Formula  Space group  System  Method  Result  experiment
Be2Zn3S4Te  R3m  -  DFT-HSE06  calculated direct band gap 2.383 eV  -
NaLiSc2Te4  I-4  cell parameters taken from NaLiGa2Te4  M06-HF  calculated direct band gap 7.740 eV  -
W2S3Te  Pm  -  HISS+SOC  calculated direct band gap 1.647 eV  -
MgAg2SiSe4  I-42m  uniaxial [001] strain of +3%, laterally clamped  N12-SX  calculated direct band gap 1.836 eV; strain energy 4.432 meV per atom; σ_uniaxial (tensile > 0) 2.008 GPa  -
Ca3BPO3  P63/mmc  -  DFT-HSE06  calculated direct band gap 3.303 eV  -
PbAg2SiSTe3  Cm  -  r2SCANh+SOC  calculated direct band gap 1.263 eV  -
YCuOS  P4/nmm  external pressure of 5 GPa  DFT-HSE06  calculated direct band gap 2.968 eV  -
InGaAl3Sb5  Imm2  -  rVV10  calculated direct band gap 0.473 eV  -
delafossite ScCuO2  R-3m  +1.5% isotropic strain within the (11-20) plane  DFT-HSE06  calculated direct band gap 3.697 eV; strain energy 5.975 meV per atom; avg. in-plane stress (+ = tension) 4.905 GPa  unstrained ScCuO2 (3-layer polytype, R-3m): optical gap = 3.88 eV (powder, UV-vis absorption spectra)
Na2ScF5  Immm  external pressure of 6 GPa  DFT-HSE06  calculated direct band gap 8.545 eV  -
CdPbTeO6  P312  -  MS0  calculated direct band gap 1.233 eV  -
ZnCdAt4  P2221  -  DD-RSH-CAM  calculated direct band gap 3.199 eV  -
Ba5SrTe2Se4  C2/m  -  r2SCAN+D4  calculated direct band gap 2.182 eV  -
Ga2IBr  C2/m  -  HISS+SOC  calculated direct band gap 1.284 eV  -
Cd3HgZn2Te6  P3m1  external pressure of 1 GPa  DFT-HSE06  calculated direct band gap 1.141 eV  -
BaCaPF  P4/nmm  -  DFT-r2SCAN  calculated direct band gap 2.119 eV  -
CaMg2Bi2  P-3m1  +1.5% biaxial strain in the (0001) plane, other dimensions held  DFT-r2SCAN  calculated direct band gap 0.927 eV  -
LuAuO2  R-3m  -  DFT-HSE06  calculated direct band gap 3.616 eV  -
SiGe  P3m1  +1.5% isotropic strain within the (0001) plane  M05-2X  calculated direct band gap 2.787 eV  -
bismuth tungstate  Aea2  -2.25% strain applied along the [010] axis  evGW0@r2SCAN  calculated direct band gap 3.686 eV  -
NaAlSe2  C2  uniaxial [010] strain of +2.4%, laterally clamped  RS-DDH  calculated direct band gap 5.080 eV  -
Na3In2GaO6  P-31m  uniaxial [0001] strain of +2%, laterally clamped  evGW0@r2SCAN  calculated direct band gap 4.144 eV  -
CsZnTlF4  I4mm  +2% uniaxial strain along [001]  HISS+SOC  calculated direct band gap 5.759 eV  -
InAl3P3As  Pmm2  -  HISS  calculated direct band gap 2.510 eV  -
CaHgCl2  R-3m  -  DFT-HSE06  calculated direct band gap 3.944 eV  -
AgHg2InS4  I-42m  -  mTASK  calculated direct band gap 0.937 eV  -
Ba2ZrSnO6  I4/m  -  DD-PBE0  calculated direct band gap 6.586 eV  BaZr0.5Sn0.5O3 (alloy, Pm-3m): band gap = 4.2 eV (UV-vis diffuse reflectance at room temperature)
LuBiO2S  P3m1  -  LC-ωPBE  calculated direct band gap 8.160 eV  -
MgPbP2O8  C2/m  -  B3PW91  calculated direct band gap 3.092 eV  -
AlBN2  Pmc21  -3.6% isotropic strain within the (100) plane  RS-DDH  calculated direct band gap 6.252 eV  -
Pb5S4Te  R-3m  -1% biaxial strain in the (11-20) plane  PBE0  calculated direct band gap 1.392 eV; strain energy 1.809 meV per atom; avg. in-plane stress (+ = tension) -1.049 GPa  -
Ga2Al3N5  R3m  -  r2SCAN0  calculated direct band gap 5.087 eV  Ga2Al3N5 (alloy, P63mc): band gap = 5.0 eV (film, 10 K, band-edge photoluminescence peak)